stannite CdCu2SiTe4 (I-42m), (110)-plane biaxial strain: +3% | r2SCAN+D3(BJ)-ATM | E(ε) − E(0) 15.26 meV/atom | average in-plane stress (tensile positive) 2.875 GPa
LiRbTeBr6 (P312), lattice parameters set to RbLiTeCl6 values | r2SCAN | εs 8.3
Bi4AlIn4Sb (P1) | r2SCAN | volume per atom 36.5 Å3/atom
AlBiO3 (P4mm), external pressure of 20 GPa | PBEsol+D3(BJ) | volume per atom 9.7 Å3/atom
AsPO4 (Cmcm) | HSE06 | volume per atom 13.6 Å3/atom [observed: AsPO4 (Pnma): volume 12.71 Å³/atom (diffraction)]
SrTiNb2O8 (C2/m), on the lattice of SrGeNb2O8 | PBEsol | lowest optical-branch frequency at the BZ center (negative for an imaginary mode) 36.23 cm⁻¹
IrY2Si (Amm2), -1% axial strain in the [001] direction | PET-OMat-S (machine-learned potential) (remark: without LO-TO splitting) | highest phonon wavenumber at q = 0 (without LO–TO splitting) 313 cm⁻¹
Mg2CaP2 (P-3m1), -2.4% axial strain in the [0001] direction | r2SCAN | volume per atom 21.2 Å3/atom
PdCa3Ba (Pm-3m) | r2SCAN (remark: doubtful) | electronic DOS in a window of about ±0.2 eV centered on the Fermi energy 0.831 states/eV per atom
AlScN2 (P3m1), (11-20)-plane biaxial strain: -1% | r2SCAN | (11-20) out-of-plane strain 0.960 %
Zr3Sc (P-6m2) | PBEsol | compression modulus 87 GPa
Hg2MgSe2Te (Cmc2_1) | PET-OMat-S (machine-learned potential) | heat of formation -0.51 eV/atom
ErNaO2 (I4_1/amd) | SevenNet-l3i5 (machine-learned potential) (remark: without LO-TO splitting) | highest phonon wavenumber at q = 0 (without LO–TO splitting) 413 cm⁻¹
Y2B (R-3m), lattice parameters set to Y2C values | rev-vdW-DF2 | theoretical VBM–CBM gap 0.00 eV
In2ZnCu2Se5 (Cm) | HSE06 | volume per atom 24.5 Å3/atom
InPtMg (F-43m) | r2SCAN+rVV10+SOC | electronic DOS in a window of about ±0.4 eV centered on the Fermi energy 0.417 states/eV per atom